First-principles data

According to rev-vdW-DF2, HfNi4 (space group No. 87) has a near-Fermi-level density of states (DOS, window half-width ≈ 0.2 eV) of 1.090 states/eV per atom.

According to RS-DDH, Li4AgAu3Te4 (space group No. 12) has a theoretical smallest valence-to-conduction band gap at the same k-point of 2.359 eV.

According to GGA-PBEsol, Sc2TiO (space group P63/mmc) has a lowest optical phonon frequency at Γ (imaginary shown as negative) of 70.55 cm⁻¹.

According to PET-OMat-S (machine-learned potential), Ta6NiPt (space group No. 200) has an E_form of -0.25 eV atom⁻¹.

At the PET-MAD-S 1.6 (machine-learned potential) level, CdBe4Te5 (space group No. 119) shows a cell volume per atom of 24.9 Å3/atom.

At the HSE level, CsCa2TaO5 (space group No. 71) (on the lattice of RbCa2TaO5) shows a theoretical E_g of 4.83 eV.

At the LDA level, HfNi2Si2 (space group No. 139) (at 5 GPa) shows a near-Fermi-level density of states (DOS, window half-width ≈ 0.2 eV) of 0.507 states/eV per atom.

At the PET-OMat-S (machine-learned potential) level, In2O3 (space group C2/m) shows a cell volume per atom of 12.8 Å3/atom. When In2O3 (R-3c) is measured, the volume is 12.61 Å³/atom (diffraction).

According to HSE, Sc2S3 (space group No. 167) (+1.6% biaxial strain in the (11-20) plane, other dimensions held) has a theoretical E_g of 2.62 eV. As measured, unstrained Sc2S3 (Fddd) has a band gap of 2.8 eV.

According to r²SCAN, orthorhombic CsPbBr3 (space group No. 62) (+1.6% uniaxial strain along [010]) has a cell volume per atom of 38.6 Å3/atom. In experiments on unstrained CsPbBr3 (Pnma), the volume is 39.83 Å³/atom (diffraction).

According to r²SCAN, VRuCoSi3 (space group No. 160) (at 6 GPa) has a cell parameter a of 3.787 Å, a unit-cell edge length c of 19.64 Å, a mass per unit volume of 6.027 g/cm³, a mean nearest-neighbour distance of 2.301 Å, a min. Si–1NN distance of 2.226 Å and a largest Si–ligand distance in the first coordination shell of 2.715 Å.

At the vdW-DF-cx level, KAgF2 (space group P63/mmc) (+1.5% biaxial strain in the (11-20) plane) shows a theoretical smallest valence-to-conduction band gap at the same k-point of 2.093 eV.

At the r2SCAN+SOC level, TaPt2 (space group No. 71) shows a near-Fermi-level density of states (DOS, window half-width ≈ 0.2 eV) of 0.509 states/eV per atom and an average v_F of 6.018 10⁵ m/s.

At the M05-2X level, CuAgCl2 (space group No. 115) shows a theoretical smallest valence-to-conduction band gap at the same k-point of 5.126 eV.

According to r²SCAN, Ba4Cd2BiAs3 (space group Cm) has a cell volume per atom of 34.7 Å3/atom.

According to GGA-PBEsol, TaHfW3 (space group No. 107) (remark: doubtful) has an intraband plasma frequency ω_p (E ∥ c) of 5.286 eV.

At the r2SCAN+SOC level, ordered ScZn2Al0.5Ga1.5 (space group No. 21) (on the lattice of Y2Zn4AlGa3) shows a theoretical E_g of 0.00 eV.

According to HSE, scheelite SrWO4 (space group No. 88) has an E_form of -2.69 eV atom⁻¹. In the lab, it shows a formation enthalpy of -1635 kJ/mol (298 K).

According to r2SCAN+D3(BJ), 1T-ZrS2 (space group P-3m1) has a mass per unit volume of 3.788 g/cm³, a mean nearest-neighbour distance of 2.562 Å, a cell parameter a of 3.670 Å, a unit-cell edge length c of 5.839 Å and a mean separation ⟨d⟩ between zirconium and its 6 closest neighbors of 2.562 Å. In experiments on ZrS2 (P-3m1), the density is 3.82 g/cm³ (hexagonal, 298 K) and a = 3.66, c = 5.825 Å (hexagonal).

According to GGA-PBEsol, PbZnS2 (space group Pmn21) has a lowest optical phonon frequency at Γ (imaginary shown as negative) of 30.73 cm⁻¹, an average high-frequency dielectric constant of 8.011 and a static refractive index n(0) averaged over directions of 2.830.

According to GGA-PBEsol, LaSc5O9 (space group No. 8) (-2.4% uniaxial strain along [010]) has a cell volume per atom of 11.7 Å3/atom.

At the HSE level, YRu2Ga2C (space group No. 123) (on the lattice of YFe2Ga2C) shows a lowest optical phonon frequency at Γ (imaginary shown as negative) of 88.25 cm⁻¹.

At the vdW-DF-cx level, RbSnInBr4Cl2 (space group No. 5) shows a theoretical E_g of 2.14 eV.

At the r²SCAN level, InGa2B2Sb5 (space group No. 160) shows a near-Fermi-level density of states (DOS, window half-width ≈ 0.2 eV) of 0.071 states/eV per atom.